- CrScF₅ (#15): r2SCAN+U+rVV10 volume 13.4 Å³ per atom
- W₂Zn₂Cs₃Cl₁₃ (#8): r2SCAN+U+rVV10 volume 27.5 Å³ per atom
- Al₂Se₃ (#33): HSEsol volume 24.5 Å³ per atom [lab value: Al2Se3 (Cc): volume 24.63 Å³/atom (diffraction)]
- NiK₂H₄ (#139): r²SCAN volume 17.2 Å³ per atom
- FeCr2S4 (Fd-3m): GGA-PBEsol volume 16.3 Å³ per atom [lab value: volume 17.85 Å³/atom (diffraction)]
- PdBeF₆ (#148): r²SCAN volume 10.0 Å³ per atom
- AlBaLiF₆ (#216): GGA-PBE volume 13.7 Å³ per atom [lab value: AlBaLiF6 (P21/c): volume 12.84 Å³/atom (296 K, diffraction)]
- ScVPd2Sn2 (I-42d): r²SCAN volume 19.9 Å³ per atom